TiWTa₂ in C2/m, ordered C2/m structure with 44% unlike-atom pairs; DFT (PBEsol); N(E) within ~0.4 eV of EF 1.254 states/eV per atom
Sn₂GeSi in Pmm2, uniaxially strained by -1.5% along [100]; DFT (PBE); E_strained − E_unstrained 1.731 meV per atom; uniaxial tensile stress (negative in compression) -1.185 GPa
SrMn₄O₈ in R3̄m; SevenNet-l3i5 (machine-learned potential) (remark: without LO-TO splitting); highest-frequency Γ mode without LO–TO splitting 559 cm⁻¹
InBN₂ in R3m; hybrid DFT (HSE06); calculated band gap 1.95 eV
Li₄BN₂Cl in P4/mmm; PET-MAD-S 1.6 (machine-learned potential); formation energy from the elements -1.03 eV per atom
Li2TaNbO6 in P4/m; GW (G₀W₀@PBE); calculated band gap 3.16 eV
Sr₂ZrRuO₆ in P4/mmm; PW91 (remark: not the ground state); N(E) within ~0.2 eV of EF 0.357 states/eV per atom; spin polarization around the Fermi energy -1.90 %; maximum site-projected spin moment 0.956 Bohr magnetons
VGeO4 in Cmmm; DFT (PBE); theoretical density 5.224 g/cm^3; nearest-neighbor distance averaged over all atoms 1.916 Å; lattice parameter a 6.409 Å; lattice constant b 6.446 Å; c lattice constant 2.886 Å; mean bond length between the V site and its 6 nearest neighbours 1.939 Å
GeSiO₄ in Fmmm; MACE-MPA-0 (machine-learned potential); volume 19.7 Å³/atom
InAl3P2As2 in R3m, -0.75% biaxial strain in the (0001) plane; DFT (PBEsol); lattice parameter a 3.985 Å; c lattice constant 78.95 Å; theoretical density 3.740 g/cm^3; nearest-neighbor distance averaged over all atoms 2.411 Å; smallest first-neighbour distance of arsenic 2.445 Å; distance from arsenic to the furthest atom in its first coordination sphere 2.622 Å
ZnHgSeTe in R3m; PBE+D3; formation energy from the elements -0.35 eV per atom
Hf₃Ni₂Si₃ in Cmcm; DFT (PBEsol); N(E) within ~0.4 eV of EF 0.485 states/eV per atom
SnSiO4 in Cmmm, +2.25% shear strain between [001] and [010]; DFT (PBEsol); harmonic mean of the directional hole effective masses 1.337 m0; E_strained − E_unstrained 1.268 meV per atom; shearing stress (τ) 1.808 GPa
AlVN2H in P-6m2; DFT (PBE); calculated band gap 0.00 eV
AgNaO in P4/mmm; DFT (PBEsol); Hill shear modulus 33.82 GPa; aggregate Young's modulus Y (VRH) 85.61 GPa; single-crystal elastic constant C11 75.77 GPa; single-crystal elastic constant C12 30.52 GPa; single-crystal elastic constant C13 27.96 GPa; single-crystal elastic constant C33 311.9 GPa
W4C3Si5 in Cm; PET-MAD-S 1.6 (machine-learned potential); frequency of the lowest Γ-point optical mode (negative values denote imaginary frequencies) -196.4 cm⁻¹
Cu2InAlO4 in P-3m1, -1.5% uniaxial strain along [0001], other dimensions held; DFT (PBE); E_strained − E_unstrained 3.788 meV per atom; uniaxial tensile stress (negative in compression) -6.356 GPa
KCr₂F₇ in Cmmm; DFT (r2SCAN); calculated E_CBM − E_VBM over the mesh k-points only (may exceed the true Eg, taken as 0 if below 0.1 eV) 1.97 eV
Pb7S4Se3 in R-3m, -2% uniaxial strain along [11-20]; DFT (PBE); calculated band gap 0.29 eV
AlN in Fm-3m; DFT (PBE) (remark: doubtful: it includes the strain energy of another functional's geometry); total energy per atom referenced to the wurtzite (B4) structure 130.5 meV per atom
W₂Se₃Te in P3m1; rev-vdW-DF2; electron band mass 0.48 m0
wurtzite CuCl in P63mc, +0.5% biaxial strain in the (0001) plane; PW91; volume 20.5 Å³/atom; vs measured: unstrained CuCl (P63mc): volume 21.25 Å³/atom (diffraction)
Sb4N3F3 in C2/m; PBE+rVV10L (remark: doubtful: it includes the strain energy of another functional's geometry); formation energy from the elements -0.59 eV per atom
AlB₅As₆ in Amm2, at p = 2 GPa; GFN1-xTB (tight binding); N(E) within ~0.4 eV of EF 0.109 states/eV per atom